Task: estimate the DFT-HSE06 result for triclinic In₂(CH₃)₄(B₁₂H₁₂) (#2).
Answer: calculated electronic band gap 5.80 eV

Task: estimate the r2SCAN+rVV10 result for tetragonal ZnSb₂ (#141).
Answer: calculated electronic band gap 0.00 eV

Task: estimate the DFT-r2SCAN result for cubic Mg₂AgGe (#225).
Answer: calculated electronic band gap 0.00 eV

Q: What does DFT-HSE06 give for tetragonal Lu₂AgCuTe₄ (#81)?
A: The calculated electronic band gap is 1.41 eV.

Q: What does DFT-HSE06 give for hexagonal NaCuTe (#187)?
A: The calculated electronic band gap is 1.12 eV.

Task: estimate the r2SCAN+rVV10 result for half-Heusler TiRuSb (#216).
Answer: calculated electronic band gap 0.00 eV

Q: What does DD-r2SCANH give for monoclinic Na₃LiTi₂O₆ (#15)?
A: The calculated electronic band gap is 6.03 eV.

Task: estimate the DFT-HSE06 result for monoclinic KNa₂Nb₂O₂(PO₄)₃ (#15).
Answer: calculated electronic band gap 3.87 eV

Task: estimate the DD-RSH-CAM with spin-orbit coupling result for Ga4GeSiTe2 (I-4).
Answer: calculated electronic band gap 1.18 eV

Task: estimate the r2SCAN+rVV10 result for rhombohedral LuInS₂ (#166).
Answer: calculated electronic band gap 0.90 eV

Q: What does DFT-HSE06 give for monoclinic Pb₂BiO₂ (#11)?
A: The calculated electronic band gap is 0.89 eV.

Q: What does DFT-HSE06 give for CaBiO2I (I4mm)?
A: The calculated electronic band gap is 2.96 eV.

Task: estimate the DFT-r2SCAN result for monoclinic ScNi₅H₄ (#12).
Answer: calculated electronic band gap 0.00 eV

Q: What does DFT-HSE06 give for orthorhombic La₂SnS₅ (#55)?
A: The calculated electronic band gap is 0.59 eV.

Q: What does DFT-HSE06 give for rhombohedral K₃Au₃Sb₂ (#166)?
A: The calculated electronic band gap is 1.47 eV.

Q: What does DFT-HSE06 give for rhombohedral La₂GeBr₂ (#166)?
A: The calculated electronic band gap is 0.76 eV.

Q: What does DFT-HSE06 give for ScPO4 (I41/a)?
A: The calculated electronic band gap is 6.14 eV.
In the lab, ScPO4 (I41/amd) shows a band gap of 7.2 eV.

Q: What does DFT-HSE06 give for hexagonal HoGaO₃ (#185) (remark: 4f levels left out)?
A: The calculated electronic band gap is 4.72 eV.

Q: What does optB86b-vdW give for orthorhombic AgBiSBr₂ (#63)?
A: The calculated electronic band gap is 0.52 eV.

Task: estimate the r2SCAN+rVV10 result for orthorhombic LiSrLaSe₃ (#44).
Answer: calculated electronic band gap 2.29 eV

Q: What does GW (G0W0@r2SCAN) give for tetragonal Ra₂LaTaO₆ (#87)?
A: The calculated electronic band gap is 5.31 eV.

Q: What does r2SCAN+rVV10 give for orthorhombic Li₃AuS₂ (#72)?
A: The calculated electronic band gap is 2.27 eV.

Task: estimate the DFT-HSE06 result for monoclinic OsAsP (#10).
Answer: calculated electronic band gap 1.14 eV

Q: What does DFT-HSE06 give for LiAlGeO4 (P6422)?
A: The calculated electronic band gap is 5.86 eV.